Calculated properties

When Sn2Cu2NiCo3 in Fmmm is calculated with MACE-MPA-0 (machine-learned potential), the ΔE_f is 0.06 eV per atom.
We ran GGA-PBEsol on BaCaMg4Sb2Bi2 in Cm and found that its bulk modulus K is 38 GPa.
When InGa5Bi6 in P3m1 is calculated with r2SCAN meta-GGA, the calculated E_g is 0.00 eV.
When Sn3Cd7 in C2/m is calculated with AM05, the calculated E_g is 0.00 eV.
We ran DFT-LDA on GeIn2Te4 in R-3m and found that its cell volume per atom is 28.6 Å3/atom.
We ran r2SCAN meta-GGA on Ge5Si2C in Cmm2 (at 8 GPa) (remark: without LO-TO splitting) and found that its maximum zone-center phonon frequency (no LO-TO splitting) is 650 1/cm.
We ran optB86b-vdW on BaSb2Te4 in R-3m and found that its cell volume per atom is 35.3 Å3/atom.
We ran mBEEF on WTiGe in P4/nmm and found that its cell volume per atom is 15.0 Å3/atom.
When AlCaNaH6 in F-43m (fixed NaSrAlH6 cell) is calculated with LDA (VWN), the calculated E_g^dir is 1.785 eV.
When Mn3Nb2Ti in P4/mmm (+1% [100] uniaxial strain, lateral dimensions fixed) is calculated with AM05, the DOS within ~0.2 eV of E_F is 0.692 states/eV per atom, the spin polarization around the Fermi energy is -21.00 % and the maximum site-projected spin moment is 0.267 μB.
When Pb3GeSn2S2Se4 in Amm2 is calculated with SevenNet-0 (machine-learned potential), the ΔE_f is -0.46 eV per atom.
We ran LAK on Mo2CaO4 in I41/amd (uniaxial [100] strain of +1.2%) and found that its net magnetic moment μ is 0.00 Bohr magnetons per atom.
When BaCaSiBi in Pmmm is calculated with r2SCAN meta-GGA, the lowest ω_opt(Γ) (< 0 if imaginary) is -32.06 1/cm.
We ran optB88-vdW on VHfTaN3 in P-6 (remark: doubtful: it includes the strain energy of another functional's geometry) and found that its ΔE_f is -1.30 eV per atom.
We ran r²SCAN-L on Al2FeMn in P4/mmm ((100)-plane biaxial strain: +2%, cell clamped out of plane) and found that its net magnetic moment μ is 0.64 Bohr magnetons per atom. Experiment gives unstrained Al2FeMn (alloy, Pm-3m) a saturation moment per atom of 0.44 μB (2 K, SQUID).
When Sn2GeSi5 in P3m1 is calculated with r2SCAN meta-GGA (remark: without LO-TO splitting), the maximum zone-center phonon frequency (no LO-TO splitting) is 459 1/cm.
When CaSrLi2As2 in P-3m1 is calculated with HSE06 hybrid DFT, the calculated E_g is 1.70 eV.
When SnTiO4 in I-4m2 (biaxial ε_∥ = +4.5%, (001) plane) is calculated with GGA-PBEsol, the cell volume per atom is 13.2 Å3/atom.
When AuCuAl2O4 in P-6m2 (at 4 GPa) is calculated with TASK, the calculated E_g is 1.80 eV.
We ran r²SCAN+D3(BJ) on MgCu2SiS4 in I-42m (+2.25% biaxial strain in the (001) plane, other dimensions held) and found that its lowest ω_opt(Γ) (< 0 if imaginary) is 84.50 1/cm, its mean clamped-ion dielectric constant is 6.026 and its long-wavelength refractive index n_∞ averaged over polarisation directions is 2.455.
We ran GGA-PBEsol on TiAg2S3 in Cmc21 (remark: without LO-TO splitting) and found that its maximum zone-center phonon frequency (no LO-TO splitting) is 429 1/cm.
When Cs2HfBr6 in P-3m1 is calculated with HSE06+BSE, the E_b^exc of the direct-exciton ground state is 1.433 eV, the lowest bright exciton energy is 3.372 eV and the real part of the complex refractive index at 589 nm with excitonic effects is 2.064.
We ran r2SCAN meta-GGA on B3P2Sb in P3m1 (+0.75% biaxial strain in the (0001) plane) and found that its cell volume per atom is 13.9 Å3/atom.
When La2Ag2ON3 in Pm is calculated with HSE06 hybrid DFT, the calculated E_g is 0.00 eV.
When CaF2-type NiSi2 (biaxial ε_∥ = -1.5%, (110) plane) is calculated with GGA-PBEsol, the cell volume per atom is 12.8 Å3/atom. Experiment gives unstrained NiSi2 (Fm-3m) a volume of 13.17 Å³/atom (diffraction).
We ran MACE-MPA-0 (machine-learned potential) on ZrMoN in P4/nmm (remark: without LO-TO splitting) and found that its maximum zone-center phonon frequency (no LO-TO splitting) is 543 1/cm.
We ran HISS on monoclinic wolframite NbScO4 (uniaxial [001] strain of -2%) and found that its calculated E_g is 6.11 eV. Measurements on unstrained NbScO4 (monoclinic wolframite-type, P2/c) find a band gap of 4.8 eV (powder, UV-vis diffuse reflectance).
We ran HSE12 on Fe2CaSi2 in I4/mmm (uniaxial [100] strain of +2%) (remark: doubtful) and found that its cell volume per atom is 17.5 Å3/atom.
We ran DFT-LDA on Ga4In2PAs5 in Pmm2 (uniaxial [001] strain of -2.4%) and found that its cell volume per atom is 23.3 Å3/atom.
We ran RPA@r²SCAN on AgRbBr2 in R-3m and found that its ΔE_f is -1.27 eV per atom.
We ran HSE06 hybrid DFT on In3BP4 in P-4m2 and found that its calculated E_g is 0.98 eV.
When Sc2CdIn in Fm-3m is calculated with r2SCAN meta-GGA, the DOS within ~0.2 eV of E_F is 0.808 states/eV per atom and the average band velocity magnitude at E_F is 2.721 10⁵ m/s.